First-principles data

Compound, Space group, System, Functional, Remark, Formation energy per atom [eV per atom], experimental value
hexagonal Li₂PbSi, P6₃/mmc, -, DFT (PBE), doubtful: it includes the strain energy of another functional's geometry, 0.10, -
trigonal CuHgO₂, P3m1, -, DFT (PBEsol), -, -0.26, -
orthorhombic CrMoRu₆, Pmm2, -, PET-OMat-S (machine-learned potential), -, 0.00, -
orthorhombic ordered Nb₀.₅Ta₀.₅Ge, Pmm2, -, MS2, doubtful: it includes the strain energy of another functional's geometry, -0.29, -
hexagonal Pb₃GaPO₇, P6₃mc, -, MACE-MPA-0 (machine-learned potential), -, -1.73, -
trigonal YSc₂N₃, P3̄m1, -, PET-OMAD-S (machine-learned potential), -, -1.98, -
monoclinic RhCo₂, C2/m, -, DFT-LDA, doubtful: it includes the strain energy of another functional's geometry, 0.15, -
monoclinic ordered Hf₀.₅Zr₀.₂₅Ti₀.₂₅Si, Pm, -, r²SCAN+SOC, doubtful: it includes the strain energy of another functional's geometry, -0.86, -
orthorhombic ZrSiGe, F222, -, DFT (PBEsol), -, -0.64, -
orthorhombic NiGe, -, -, DFT (PBEsol), -, -0.38, -
NaFeF3, Cmcm, -, r2SCAN meta-GGA, doubtful: it includes the strain energy of another functional's geometry, -2.63, -
trigonal Mo₄GaCP₂, P3̄m1, -, DFT (PBE), -, -0.25, -
CuZn7O8, Amm2, -, r2SCAN meta-GGA, -, -1.47, -
tetragonal MgCu₂Se₂, P4̄m2, -, PET-MAD-S 1.6 (machine-learned potential), -, -0.59, -
cubic RhCo, Fd3̄m, -, SevenNet-l3i5 (machine-learned potential), -, 0.11, -
trigonal HfTaNbC₃, P3̄m1, ordered P3̄m1 structure with 0% unlike-atom pairs, DFT (PBE), -, -0.77, -
tetragonal Hf₂TiMoN₄, P4mm, -, r2SCAN meta-GGA, doubtful: it includes the strain energy of another functional's geometry, -1.47, -
tetragonal CaPbNb₂O₆, P4/mmm, -, SevenNet-0 (machine-learned potential), -, -2.34, -
cubic Si₃N₄, -, -, PW91, -, -1.15, "formation enthalpy -776 kJ/mol (powder, oxide melt drop solution calorimetry)"
PbGe2, P-3m1, -, PET-OMAD-S (machine-learned potential), -, 0.20, -
cubic ZrO₂, -, -, DFT-LDA, -, -3.83, "ZrO2 (baddeleyite, P21/c): formation enthalpy -3.8022 eV/atom (298 K)"
monoclinic ordered In₀.₆Ga₀.₂Al₀.₂As, Cm, -, revPBE+D3(BJ), doubtful: it includes the strain energy of another functional's geometry, -0.19, -
rhombohedral NbSiC₂, R3m, -, DFT (PBE), -, 0.10, -
orthorhombic GaBPSb, Pmm2, -, DFT (PBE), -, 0.12, -